DFT results

We ran r²SCAN on Cr1 Fe1 H2 O4 in P2₁/c and found that its volume is 7.9 Å³ per atom.

We ran r²SCAN on As1 B1 O3 in P2₁3 and found that its volume is 22.4 Å³ per atom.

We ran r²SCAN on Mg1 Ni1 Si1 in Pnma and found that its volume is 14.1 Å³ per atom.

We ran r²SCAN on Li2Ca5B2N6 in P2/m and found that its volume is 13.6 Å³ per atom.

When Ba3 F10 Zn2 in I4/mmm (non-spin-polarized) is calculated with r²SCAN, the volume is 15.8 Å³ per atom.

When Cr3 H7 Mn1 O14 V3 in P1 is calculated with r2SCAN+U+rVV10, the volume is 9.0 Å³ per atom.

When Au1 Li5 O4 in C2/m is calculated with r²SCAN, the volume is 10.1 Å³ per atom.

We ran r²SCAN on Bi1 Cs2 F6 Tl1 in Fm-3m and found that its volume is 23.5 Å³ per atom. Experiment gives it a volume of 23.01 Å³/atom (diffraction).